Calculated properties

We ran SevenNet-0+D3(BJ) (machine-learned potential) on ScY$_3$La$_2$O$_9$ in #156 and found that its minimum optical phonon frequency ω$_{min}$ at the Γ point (imaginary modes negative) is 44.29 cm-1.

We ran PET-OMAD-S (machine-learned potential) on Rh$_8$Mo in #139 (-3% biaxial strain in the (001) plane) and found that its strain energy per atom is 38.75 meV atom⁻¹ and its average in-plane stress (tensile positive) is -16.00 GPa.

We ran hybrid DFT (HSE06) on GaNiAuPt in #129 and found that its ΔH$_f$ is -0.32 eV/atom.

We ran MS-B86bl on AlWO$_4$ in #71 (remark: doubtful: the cells may differ in a second way, such as a distortion that only some of them made, so their differences needn't come from the stated change) and found that its density of states N(E) averaged over approximately E$_F$ ± 0.4 eV is 0.336 states/eV per atom.

When PdSrO$_3$ in #194 is calculated with r2SCAN+rVV10, the effective mass of electrons is 0.95 m₀.

We ran LAK on Si$_2$CSn in #40 and found that its density of states N(E) averaged over approximately E$_F$ ± 0.2 eV is 0.291 states/eV per atom.

When GaMnCu$_2$ in #225 is calculated with MACE-MPA-0 (machine-learned potential), the Voigt–Reuss–Hill shear modulus is 33.84 GPa, the VRH Young's modulus is 92.30 GPa, the elastic stiffness coefficient c$_{11}$ is 123.8 GPa, the elastic stiffness coefficient c$_{12}$ is 107.7 GPa, the elastic stiffness coefficient c$_{44}$ is 78.42 GPa and the polycrystalline Poisson's ratio ν (Hill average) is 0.364.

We ran DFT (PBEsol) on Pt$_5$Yb in #191 (+2.4% uniaxial strain along [0001], other dimensions held) and found that its uniaxial normal stress (compression negative) is 9.225 GPa.

When Si in #12 (+3.6% biaxial strain in the (010) plane) is calculated with GFN1-xTB (tight binding), the average volume per atom is 24.2 Å³ per atom. When unstrained Si (Fd-3m) is measured, the volume is 20.02 Å³/atom (diffraction).

When ordered Sn$_{0.5}$Si$_{0.5}$N in #46 is calculated with TASK, the calculated smallest valence-to-conduction band gap at the same k-point is 2.301 eV.

When SbSeI in #62 (+2.25% biaxial strain in the (001) plane) is calculated with HSE06@PBE, the calculated band gap is 1.98 eV. In the lab, unstrained SbSeI (Pnma) shows a band gap of 1.7 eV.

When B$_7$As$_3$Sb$_4$ in #146 is calculated with DFT (r2SCAN), the effective mass of electrons is 0.29 m₀.